Calculated properties

| crystal | space group | system | measured | functional | computed band-gap energy [eV] |
|---|---|---|---|---|---|
| MgZnO2 | R-3m | - | Mg0.5Zn0.5O (alloy): band gap 4.5 eV (film, metastable solid solution) | rev-vdW-DF2 | 2.32 |
| NaLiTaNbO6 | R3 | -1% biaxial strain in the (10-10) plane | - | DFT (PBE) | 3.18 |
| Sn2PbSi | R3m | - | - | LAK | 0.00 |
| Ge2Ga2Te5 | P-3m1 | +2.4% biaxial strain in the (0001) plane, other dimensions held | - | rVV10 | 0.00 |
| Pb3Hf2SnO9 | P4/mmm | at 3 GPa | - | HSE06 hybrid DFT | 3.62 |
| SrIBr (strontium bromide iodide) | P4/nmm | - | SrIBr (Pnma): optical gap 5.7 eV (78 K) | r2SCAN meta-GGA | 3.64 |
| B2 potassium iodide | - | - | KI (Fm-3m): band gap 6.3 eV | r2SCAN meta-GGA | 4.04 |
| BaW6O18 | P6mm | -3% biaxial strain in the (0001) plane | - | DFT (PBEsol) | 0.00 |
| NaPF6 | R-3 | - | - | GW (G0W0@PBE) | 12.47 |
| CsInO2 | P6_3/mmc | at 16 GPa | - | r2SCAN meta-GGA | 3.40 |
| wurtzite copper(I) hydride | - | -2% biaxial strain in the (10-10) plane | - | GW (G0W0@PBEsol) | 0.85 |
| Ba2Sr2Sn3Si5 | Cm | -3% biaxial strain in the (001) plane | - | PBE+SOC | 0.00 |